Simulation summary

ZrVSiGe (space group Pmm2)
functional: GGA-PBEsol
distance from germanium to the furthest atom in its first coordination sphere: 2.863 angstrom

ordered Zn0.5Hg0.5Te (space group P-4m2), +0.5% isotropic strain within the (001) plane
functional: WC
energy relative to the unstrained structure: 0.159 meV per atom
direction-averaged in-plane stress σip (positive for tension): 0.250 GPa

Nb2SnMoS8, ultrathin sheet, uniaxial ε = +0.8% along the shortest lattice translation
functional: GGA-PBE
length of lattice vector a: 6.969 angstrom
b-axis lattice constant: 11.52 angstrom
⟨dNN⟩: 2.463 angstrom
out-of-plane distance between the outermost atoms: 3.181 angstrom
shortest Mo nearest-neighbour distance: 2.421 angstrom
distance from molybdenum to the furthest atom in its first coordination sphere: 2.474 angstrom

CsCl-type CsI (space group Pm-3m)
functional: r²SCAN
harmonic mean of the directional hole effective masses: 1.008 m0
melting temperature: 702.2 K
experiment: melting point = 621 °C, or 894 K (simple cubic)

Fe3PtPd (space group P4mm)
functional: MACE-MPA-0 (machine-learned potential)
lowest Γ-point phonon frequency excluding acoustic modes (imaginary reported as negative): 51.34 1/cm

Rb4AgInH8 (space group Cmmm)
functional: PET-OMAD-S (machine-learned potential)
E_form: 0.01 eV atom⁻¹

orthorhombic MgGeN2 (space group Pna21), -3% biaxial strain in the (001) plane, other dimensions held
functional: LDA
⟨dNN⟩: 1.865 angstrom
shortest N nearest-neighbour distance: 1.817 angstrom
distance from nitrogen to the furthest atom in its first coordination sphere: 2.038 angstrom

Ba2SnTiO6 (space group P4/mmm), -1.6% isotropic strain within the (001) plane
functional: rigid-ion Morse (force field)
cell volume per atom: 13.2 A^3/atom

V3NbC4 (space group Cmmm)
functional: PET-OMat-S (machine-learned potential)
lowest Γ-point phonon frequency excluding acoustic modes (imaginary reported as negative): 77.25 1/cm

TiNiGe (space group Pnma), at 3 GPa
functional: GGA-PBE
cell volume per atom: 13.9 A^3/atom

GeSe, ultrathin sheet, uniaxial ε = +2.4% along the shortest lattice translation
functional: HSE06@PBE
CBM depth below vacuum: 3.33 eV

CdMgW2O8 (space group P2)
functional: PET-OMat-S (machine-learned potential)
lowest Γ-point phonon frequency excluding acoustic modes (imaginary reported as negative): 92.99 1/cm

FeCoNi (space group Amm2)
functional: MACE-MPA-0 (machine-learned potential)
cell volume per atom: 11.4 A^3/atom

La6CdInC2 (space group P4/mmm), (110) biaxial strain, ε∥ = +2.4%, ε⊥ = 0
functional: MACE-MPA-0 (machine-learned potential)
energy relative to the unstrained structure: 10.69 meV per atom
direction-averaged in-plane stress σip (positive for tension): 2.447 GPa

GaSb-I
functional: GGA-PBEsol
cell volume per atom: 28.6 A^3/atom

rhombohedral GeTe, +1.6% isotropic strain within the (0001) plane
functional: GGA-PBEsol
cell volume per atom: 26.7 A^3/atom
experiment: unstrained GeTe (Fm-3m): volume = 27.27 Å³/atom (diffraction)

NaO (space group P-62m), -2.4% isotropic strain within the (11-20) plane
functional: GGA-PBE
lowest Γ-point phonon frequency excluding acoustic modes (imaginary reported as negative): 151.4 1/cm
mean electronic dielectric constant ε∞: 2.479
n_avg (long-wavelength limit, mean over directions): 1.575

W4Hf3Si5 (space group Cm)
functional: GGA-PBE
E_form: -0.09 eV atom⁻¹

CsCl-type RuSi (space group Pm-3m), +1% biaxial strain in the (001) plane
functional: GGA-PBEsol
cell volume per atom: 12.6 A^3/atom

BaAl2ZrO6 (space group P21/m)
functional: LDA
electron band mass: 0.68 m0

ordered Sn0.25Si0.75O2 (space group P2/m), uniaxial [001] strain of +0.75%
functional: GGA-PBEsol
cell volume per atom: 8.9 A^3/atom

YInN2 (space group Cm), +1.2% biaxial strain in the (010) plane
functional: GGA-PBEsol
theoretical Eg^dir: 1.204 eV

cubic perovskite CaSnO3
functional: GLLB-SC
remark: doubtful
harmonic mean of the directional hole effective masses: 1.103 m0

Sn3SSe5 (space group P3m1)
functional: r2SCAN+rVV10
electron band mass: 0.31 m0